First-principles data

Task: estimate the GGA-PBE result for FeCo6Pt (P4/mmm) (-0.75% biaxial strain in the (110) plane).
Answer: DOS near EF (about ±0.2 eV) 1.154 states/eV per atom, spin polarization near EF -65.08 % and highest spin magnetic moment among all atomic sites 2.547 μ_B

Task: estimate the GGA-PBE result for ordered Ga0.5Al1.5BP3 (Cm).
Answer: CBM effective mass 0.34 mₑ

Q: What does GGA-PBE give for W3CP2 (R32) (remark: without LO-TO splitting)?
A: The maximum zone-center phonon frequency (no LO-TO splitting) is 479 1/cm.

Q: What does GGA-PBE give for CsCl-type AgLa?
A: The length of lattice vector a is 3.831 Å, the crystallographic density Dx is 7.287 g cm⁻³, the average nearest-neighbour interatomic distance is 3.318 Å, the minimum distance from La to its nearest neighbors is 3.318 Å and the first-shell La bond distance (max.) is 3.318 Å.
As measured, it has a = 3.792 Å (1.8 K, neutron diffraction).

Q: What does AM05 give for VMoGe2Si2 (F222)?
A: The DOS near EF (about ±0.2 eV) is 0.560 states/eV per atom.

Task: estimate the GGA-PBEsol result for zinc-blende GaAs (F-43m).
Answer: Poisson's ratio (Voigt–Reuss–Hill average) 0.236, empirically predicted hardness HV 6.413 GPa, vL (polycrystal) 4.880 km s⁻¹, S-wave velocity of the polycrystalline material 2.867 km s⁻¹ and elastic Debye temperature θD 331.5 K
Experimentally, it has a Poisson's ratio of 0.244 (isotropic average of measured elastic constants), a Knoop hardness of 750 kgf/mm² (cubic, 298 K), a longitudinal speed of sound of 5.24 km/s, a transverse speed of sound of 3.35 km/s (300 K) and a Debye temperature of 344 K (0 K).

Q: What does GGA-PBE give for GaN (P63/mmc)?
A: The lowest zone-center optical phonon frequency (negative if imaginary) is -48.82 1/cm, the ε∞ (isotropic average) is 9.447 and the mean long-wavelength refractive index is 3.074.
When GaN (P63mc) is measured, the electronic permittivity is 5.3. When GaN (hexagonal, P63mc) is measured, the refractive index is 2.4.

Q: What does GGA-PBE give for ZnSiN2 (R3m) (-2% biaxial strain in the (0001) plane) (remark: doubtful)?
A: The ε∞ (isotropic average) is 5.955.

Q: What does PBE+D3(BJ) give for LaVN2Br2 (Pmm2) (on the lattice of LaNbN2Br2)?
A: The average nearest-neighbour interatomic distance is 2.329 Å and the average of the 4 shortest interatomic distances from the V site is 2.023 Å.

Q: What does WC give for ordered PtNiGe0.5Si1.5 (Pm)?
A: The calculated VBM–CBM gap is 0.00 eV.

Q: What does HSE06@PBE give for BiSbSeTe2 (R3m) (remark: doubtful: the gap is so narrow that the bands may be crossed or inverted)?
A: The calculated minimum direct band gap is 0.020 eV.

Q: What does HSE06@PBE give for ordered Mg0.5Cd0.25Zn0.25O (P4/mmm) (-2% uniaxial strain along [110])?
A: The calculated minimum direct band gap is 3.583 eV.

Q: What does GGA-PBE give for fcc Ir (Fm-3m)?
A: The mean atomic volume is 14.4 Å³ per atom.
As measured, Ir (Fm-3m) has a volume of 14.15 Å³/atom (diffraction).

Task: estimate the GFN1-xTB (tight binding) result for 8H-SiC (-1.5% uniaxial strain along [11-20]).
Answer: calculated minimum direct band gap 2.796 eV
Measurements on unstrained SiC (cubic, F-43m) find a smallest direct gap of 6.0 eV (300 K).

Task: estimate the HSE06@PBE result for ordered Sn0.75Si0.25O2 (C2/m) (+1% biaxial strain in the (001) plane).
Answer: calculated VBM–CBM gap 3.07 eV

Q: What does LDA give for ordered Ge0.25Si0.75O2 (P2/m) (-1% biaxial strain in the (001) plane)?
A: The calculated minimum direct band gap is 3.443 eV.

Task: estimate the SevenNet-0 (machine-learned potential) result for Mn (Fm-3m).
Answer: G_VRH 44.70 GPa, Hill-averaged Young's modulus 126.7 GPa, C11 277.2 GPa, C12 241.3 GPa and C44 80.89 GPa
As measured, Mn (complex cubic, I-43m) has a Young's modulus of 201 GPa. As measured, Mn (α, cubic, I-43m) has a shear modulus of 78 GPa.

Task: estimate the GGA-PBE result for SnNiPF (P4/mmm).
Answer: mean atomic volume 17.4 Å³ per atom

Task: estimate the HSE06@PBE result for h-MgO (P63/mmc) (+0.75% uniaxial strain along [0001]).
Answer: calculated VBM–CBM gap 4.83 eV
Measurements on unstrained MgO (rocksalt, Fm-3m) find a band gap of 7.5 eV (direct).

Q: What does PET-OMat-S (machine-learned potential) give for TiAl (P-6m2) (+2% biaxial strain in the (0001) plane)?
A: The lowest zone-center optical phonon frequency (negative if imaginary) is 181.5 1/cm.

Task: estimate the r²SCAN result for ordered In1.5Al0.5AuSb3 (C222) (on the lattice of In3Ga2AlSb6).
Answer: average nearest-neighbour interatomic distance 2.712 Å and average of the 4 shortest interatomic distances from the Au site 2.674 Å

Task: estimate the HSE06 result for VSnS4 (C2/m).
Answer: net magnetic moment μ 0.17 μ_B/atom

Q: What does LAK give for IrCoGeSi (P21) (+1.5% uniaxial strain along [100], other dimensions held) (remark: doubtful)?
A: The DOS near EF (about ±0.2 eV) is 0.215 states/eV per atom.

Q: What does GGA-PBE give for Zn3SSe2 (Cmc21) (-1.5% biaxial strain in the (100) plane)?
A: The reciprocal of the direction-averaged inverse hole effective mass is 0.347 mₑ.

Task: estimate the r²SCAN result for AlB2-type TaB2 (P6/mmm).
Answer: mean atomic volume 9.1 Å³ per atom
Experimentally, it has a volume of 8.93 Å³/atom (diffraction).

Task: estimate the SevenNet-l3i5 (machine-learned potential) result for tetragonal SiS2 (I-42d) (-1.5% uniaxial strain along [100]).
Answer: strain energy 0.570 meV/atom and stress along the uniaxial loading direction (positive for tension) -0.523 GPa

Task: estimate the GGA-PBEsol result for YInN2 (R-3m).
Answer: calculated VBM–CBM gap 1.63 eV

Task: estimate the HSE06 result for Al2GaP3 (Cm) (remark: doubtful: it includes the strain energy of another functional's geometry).
Answer: energy relative to the Imm2 ordering -0.181 meV/atom

Q: What does rSCAN give for TiSi2O6 (C222)?
A: The mean atomic volume is 15.6 Å³ per atom.

Q: What does GGA-PBEsol give for ordered CsSnCl2.5Br0.5 (Cmmm)?
A: The CBM effective mass is 0.11 mₑ.

Task: estimate the GGA-PBE result for Li2PbNAs (P4/mmm) (-1% biaxial strain in the (001) plane).
Answer: DOS near EF (about ±0.2 eV) 0.556 states/eV per atom, strain energy 1.670 meV/atom and average in-plane stress (tensile positive) -1.477 GPa

Task: estimate the HSE06@PBE result for Cd7HgS8 (Cm).
Answer: calculated VBM–CBM gap 1.88 eV